rhombohedral intermetallic Ti2TaWCo8 (space group R3m), under biaxial strain of +2% in the (0001) plane
functional: PBE
lattice constant a: 4.795 Å
lattice constant c: 22.73 Å
density: 10.26 g/cm³
mean distance to the nearest neighbour: 2.464 Å
shortest distance from Ta to its first shell of neighbours: 2.747 Å
longest distance from Ta to its first shell of neighbours: 2.958 Å

orthorhombic TaTiSi2 (tantalum titanium silicide) (space group Pmc21)
functional: PBE
remark: doubtful
density of states at the Fermi level: 0.447 states/eV per atom

KLuIrO4 (space group I4mm)
functional: vdW-DF-cx
density of states within about 0.2 eV of the Fermi level: 0.681 states/eV per atom

rhombohedral ordered CsBa1.5Sr1.5 (space group R3m), -2% [0001] uniaxial strain
functional: PBE
density of states within about 0.2 eV of the Fermi level: 1.673 states/eV per atom
energy relative to the unstrained cell: 1.645 meV/atom
uniaxial stress, positive in tension: -0.352 GPa

TiMo2NiGe8 (space group Pm)
functional: SevenNet-l3i5 (machine-learned potential)
lowest optical phonon at the zone centre (negative if imaginary): 58.95 cm⁻¹

monoclinic In2AlP2As (space group Cm)
functional: PBEsol
remark: doubtful
static dielectric constant: 13.8

hexagonal Au2Si (gold silicide) (space group P63/mmc)
functional: optB88-vdW
density of states within about 0.2 eV of the Fermi level: 0.273 states/eV per atom

tetragonal ordered Hg0.2Cd0.8Te (space group I-4), lattice fixed to that of HgZn4Te5
functional: PBEsol
calculated smallest direct gap: 0.842 eV
observed: unstrained Hg0.2Cd0.8Te (alloy, F-43m): band gap = 1.05 eV (300 K, optical transmission)